Simulation summary

Calculations on BiCl6Rb (space group R-3m) with r2SCAN yield a cell volume per atom of 34.1 Å^3/atom. With HSEsol, we obtain for CaPb2SrTe4 (space group Imma) (Imma ordered phase, 62% dissimilar pairs) a calculated bandgap energy of 1.62 eV. Calculations on C6H7NS3 (space group P21/m) with SG4 yield an electron band mass of 2.21 m_0. With HSE06, we obtain for O4Rb3Tc (space group I-42m) (+2% uniaxial strain parallel to [100]) a cell volume per atom of 21.7 Å^3/atom. Calculations on C8H6Se2 (space group P21/c) (pressure: 3 GPa) with HSE06+D3 yield a calculated direct band gap of 3.250 eV and a mh* (harmonic average over directions) of 1.659 m_0. With HSE06, we obtain for Cu4GeMg2Zr (space group P4/mmm) a calculated bandgap energy of 0.00 eV. Calculations on Al5CoNi3Pt (space group I4/mmm) with PBEsol yield a density of states N(E) averaged over approximately EF ± 0.4 eV of 0.521 states/eV per atom, a spin polarization around the Fermi energy of -1.82 %, a maximum local spin moment of 0.108 Bohr magnetons and a total energy with respect to the P4mm configuration with 18% unlike-atom pairs of 5.953 meV per atom. With rev-vdW-DF2, we obtain for CO2 (space group P42/mnm) (at 4 GPa) a cell volume per atom of 11.4 Å^3/atom. As measured, CO2 (Pa-3) at ambient pressure has a volume of 14.82 Å³/atom (150 K, diffraction). With r2SCAN, we obtain for CoNiO6Sc2 (space group P21/c) an average Co-site bond length (6 nearest neighbors) of 1.909 Å. Calculations on LiGaS2 (space group Amm2) with r2SCAN yield a cell volume per atom of 19.9 Å^3/atom. In experiments on LiGaS2 (Pna21), the volume is 19.90 Å³/atom (diffraction). With HSE06+D3, we obtain for C13H9BrN2O2Se (space group P21/c) a cell volume per atom of 11.4 Å^3/atom. Calculations on V4GaC2As (space group P-6m2) with PET-OMat-S (machine-learned potential) yield a ΔEf of -0.54 eV/atom. Calculations on Co2GeRuSi2 (space group Amm2) (+2% strain along the [001] axis, no transverse cell relaxation) with HSE06 yield a calculated bandgap energy of 0.00 eV. With LDA, we obtain for InPt2U2 (space group P4/mbm) (remark: not the ground state) a density of states N(E) averaged over approximately EF ± 0.2 eV of 2.693 states/eV per atom, a spin polarization around the Fermi energy of 68.86 % and a maximum local spin moment of 1.323 Bohr magnetons. With MACE-MPA-0 (machine-learned potential), we obtain for Co5Cu2Ag7 (space group P4/mmm) a GH of 46.68 GPa, a polycrystalline Young's modulus (Hill) of 123.8 GPa, a C11 of 223.6 GPa, a C12 of 58.92 GPa, a C13 of 92.22 GPa and a C33 of 143.0 GPa. With PBEsol, we obtain for GaV2 (space group Cmcm) (remark: doubtful: the cells may differ in a second way, such as a distortion that only some of them made, so their differences needn't come from the stated change) a ΔEf of -0.21 eV/atom. Calculations on Li2Ga2Se3Te (space group C2) with HSE06 yield a calculated bandgap energy of 2.94 eV. With TASK, we obtain for S3Sn (space group P21/m) (pressure: 1.5 GPa) a calculated bandgap energy of 0.56 eV. Calculations on C6H9BF3NO (space group P21/c) with r²SCAN+D3(BJ) yield a length of lattice vector a of 7.507 Å, a cell length c of 13.35 Å, a density of 1.612 g/cc, an avg. NN distance rNN of 1.154 Å and a conventional unit cell angle β of 91.89 degrees. Measurements on it find a = 7.575, b = 7.524, c = 13.589 Å (98 K, X-ray diffraction, on the paper's own axes). Calculations on Ag2SiTe3 (space group Cc) with mBJ yield a mh* (harmonic average over directions) of 0.326 m_0. Calculations on La3Pd4Cd4 (space group Immm) with r2SCAN yield a density of 8.440 g/cc, an avg. NN distance rNN of 2.855 Å, a length of lattice vector a of 4.208 Å, a b-axis length of 8.044 Å, a cell length c of 15.02 Å and an average Cd-site bond length (10 nearest neighbors) of 3.091 Å. Calculations on CdSe2Sn2Te (space group I4/mmm) with r2SCAN yield a density of states N(E) averaged over approximately EF ± 0.2 eV of 0.187 states/eV per atom. With HSE06, we obtain for BaCuGe2Zn (space group I-4m2) a C33 of 106.4 GPa, a C44 of 58.62 GPa, a Poisson's ratio (Hill) of 0.206, a longitudinal sound velocity vl (polycrystalline) of 4.358 km/s, a transverse acoustic velocity vT in polycrystalline form of 2.650 km/s and a Debye temperature ΘD from the average sound velocity of 316.1 K. Calculations on C4S6 (space group P21/c) ((010)-plane biaxial strain: -2%) with TASK (remark: doubtful) yield an electron band mass of 2.10 m_0. With HSE06, we obtain for ordered Sn0.5Si3.5C (space group Cm) (remark: doubtful) a calculated bandgap energy of 0.30 eV. With MACE-MPA-0 (machine-learned potential), we obtain for Fe2Ni3V (space group P4/mmm) a lowest optical phonon frequency at Γ (imaginary shown as negative) of 103.7 1/cm. With LDA, we obtain for PbPd7 (space group Fm-3m) a cell volume per atom of 15.0 Å^3/atom. With r²SCAN+D3(BJ), we obtain for AsBrC (space group R3m) ((0001) biaxial strain, ε∥ = -1.5%, ε⊥ = 0) (remark: doubtful) an electron band mass of 1.84 m_0. With r²SCAN+rVV10, we obtain for Pt6AgAuZn4 (space group I4/mmm) a density of states N(E) averaged over approximately EF ± 0.4 eV of 0.290 states/eV per atom. Calculations on fluorite americium(IV) oxide with LDA+U (remark: doubtful) yield a density of states N(E) averaged over approximately EF ± 0.2 eV of 0.560 states/eV per atom, a mean Fermi velocity ⟨vF⟩ of 3.122 10⁵ m/s and a spin polarization around the Fermi energy of 100 %. Calculations on ordered Hg0.2Mg0.8S (space group I-4) with PBEsol yield a cell volume per atom of 23.0 Å^3/atom. Calculations on Ca2Zn4AlGa3 (space group C222) (on the lattice of Ca2Zn4AlSn3) with HSE06 yield a density of states N(E) averaged over approximately EF ± 0.2 eV of 0.358 states/eV per atom.